Computed values

BLYP gives CdSiMoO6 (space group P312) a calculated min. direct gap of 1.958 eV.
When unstrained InGaO3 (β-Ga2O3 type, C2/m) is measured, the band gap is 3.3 eV (approximate). HSE03 gives InGaO3 (space group Cm) ([010] axis strained uniaxially by -3.6%) a calculated min. direct gap of 2.689 eV.
Experimentally, unstrained Sr2SnO4 (Cmce) has an optical gap of 4.6 eV (roughly, at an unstated temperature, by optical absorption). DFT-PBEsol predicts that K2NiF4-type strontium orthostannate (space group I4/mmm) (+1% biaxial strain in (001), no Poisson relaxation) has a calculated min. direct gap of 3.034 eV.
DFT-PBE gives In3AlP2As2 (space group R3m) ([1-100] axis strained uniaxially by +0.75%) a calculated min. direct gap of 0.283 eV.